Computed values

Formula & Space group & Case & Method & Remark & Result & experiment \\
\hline
Hg5S4Se & I4/mmm & - & GGA-PBEsol & - & formation energy from the elements -0.06 eV per atom & - \\
silver thioaluminate & R-3m, #166 & +1% biaxial strain in the (0001) plane & HSE & - & theoretical E$_{gap}$ 2.69 eV & unstrained AgAlS2 (I-42d): band gap 3.13 eV (single crystal, room-temperature gap) \\
HfSi$_6$C$_2$Ge$_5$ & R3m, #160 & - & GGA-PBEsol & - & theoretical E$_{gap}$ 0.00 eV & - \\
Na$_2$CrOCl$_5$ & Cm, #8 & - & PET-OMat-S (machine-learned potential) & - & lowest zone-center optical phonon frequency (negative if imaginary) 15.71 cm^-1 & - \\
Cu2MgSiO4 & C2/m & - & BEEF-vdW & - & theoretical direct band gap 1.625 eV & - \\
CaCdGa3 & I-4m2 & - & MS2 & - & volume per atom 20.7 Å3/atom & - \\
YLa$_2$Ga$_3$ & P4/mmm, #123 & - & MACE-MPA-0 (machine-learned potential) & - & K$_0$ 58 GPa & - \\
BaSrZnWO6 & F-43m & - & GGA-PBEsol & without LO-TO splitting & highest phonon wavenumber at q = 0 (without LO–TO splitting) 834 cm^-1 & - \\